1. BaZn2Al (R-3m): r²SCAN theoretical Eg 0.00 eV
2. ordered In0.375Ga0.625Se0.75S0.25 (Pm, #6), neutral In-on-Ga antisite (In(Ga)) (site 2 of 5), 32-atom cell, from the pure elements: HSE06+D3(BJ) (remark: doubtful: it includes the strain energy of another functional's geometry) formation energy 0.13 eV
3. Ge2 Si1 (1 0 0) (Cmc21, #36), 11.8 Å film, hydrogen-capped: r²SCAN ionization energy 4.54 eV
4. chalcopyrite AgGaTe2: r²SCAN a-axis lattice constant 6.364 angstrom, unit-cell edge length c 12.13 angstrom [measured: a = 6.301, c = 11.96 Å (chalcopyrite, 298 K)]
5. Ba4 Bi1 P1 (P4/mmm, #123), neutral Ba vacancy defect (Vac(Ba)), 24-atom cell, from the pure elements: WC (remark: doubtful: it includes the strain energy of another functional's geometry) formation energy -0.37 eV
6. Co3 Ir1 Ni1 (11-20) (R3m, #160), 3.8 Å film: MACE-MPA-0 (machine-learned potential) surface energy per unit area 2.43 J/m²
7. Tl2TeCl2Br4 (C2/m), In substituting for Tl, 1 in 8: SevenNet-l3i5 (machine-learned potential) energy of substitution 0.48 eV
8. Al9 Sr1 Y2 (R-3m, #166), neutral Al vacancy defect (Vac(Al)) (site 1 of 3), 48-atom cell, from the pure elements: r²SCAN+SOC formation energy 1.53 eV
9. CuAl2AsSe2 (F222): HSE06 reciprocal of the direction-averaged inverse hole effective mass 0.390 m0
10. Ca2 In8 Sn1 (Cmmm, #65), substitutional Ga impurity at the In site (Ga(In)) (site 3 of 3), 1 in 24: HSE06 density of states N(E) averaged over approximately EF ± 0.4 eV 0.433 states/eV per atom
11. CsSnBiI6 (P-31c): PET-OMAD-S+D3(BJ) (machine-learned potential) (remark: doubtful: it relaxed to a cell whose proportions differ from the given one's by over 8%) elastic stiffness constant C11 19.94 GPa, elastic stiffness constant C12 16.15 GPa, elastic stiffness constant C13 10.90 GPa, elastic stiffness constant C33 18.61 GPa, elastic stiffness constant C44 3.21 GPa, Γ-point frequency of the computational cell's topmost phonon branch 150.8 1/cm
12. Ca3PdGa3Ge2 (P-62m): PBEsol lowest zone-center optical phonon frequency (negative if imaginary) 89.91 1/cm
13. As4 Bi1 La5 (11-20) (R-3m, #166), 6.5 Å film: r²SCAN average nearest-neighbour interatomic distance 3.056 angstrom, slab thickness between the outermost nuclei 5.099 angstrom, shortest nearest-neighbor distance 2.998 angstrom
14. ordered Ta0.5Nb1.5CoSi2 (C2, #5): PET-OMat-S (machine-learned potential) aggregate shear-wave velocity VS 4.013 km s⁻¹, θD from elastic constants 546.3 K
15. 4H-AgI, two-dimensional crystal, 3 layers: rVV10 cleavage energy Ecl 0.31 J/m²
16. velikite (Cu2HgSnS4), substitutional Ni impurity at the Hg site (Ni(Hg)), 1 in 4: HSE06 theoretical largest energy gap near the Fermi level 0.398 eV, theoretical energy separation between the highest filled and lowest empty states 0.000 eV, total magnetization of the cell 1.999 Bohr magnetons, largest atomic spin magnetic moment 1.258 Bohr magnetons [measured: undoped Cu2HgSnS4 (I-42m): optical gap = 0.9 eV (at an unstated temperature)]
17. Ba3 Mn1 O9 Ti2 (P-3m1, #164): r²SCAN+rVV10 largest atomic spin magnetic moment 2.626 Bohr magnetons
18. Ag1 Au6 Sn5 (Pm, #6), substitutional Mg impurity at the Ag site (Mg(Ag)), 1 in 4: PET-OMAD-S (machine-learned potential) energy of substitution -1.33 eV
19. AgGaOS (P21/c): SevenNet-l3i5+D3(BJ) (machine-learned potential) ΔHf -0.91 eV atom⁻¹
20. YbRh2Si2 (I4/mmm), neutral Si vacancy, 25-atom cell, from the pure elements: MS2 (remark: doubtful: it includes the strain energy of another functional's geometry) formation energy 3.46 eV
21. InGaB2As4 (P1), (010) surface, 5.5 Å film: PBEsol work function Φ 5.13 eV
22. As1 Cu1 In2 Te2 (I-4m2, #119): PBEsol V/N 29.2 Å^3/atom
23. Ca2 Co1 Pt3 Si4 (P-4m2, #115): PBEsol+DMFT max. long-lived d moment (PM state) 0.443 Bohr magnetons, max. instantaneous d moment 1.423 Bohr magnetons
24. Cu1 Ir1 Ru1 (P4/nmm, #129): PBEsol bulk modulus 272 GPa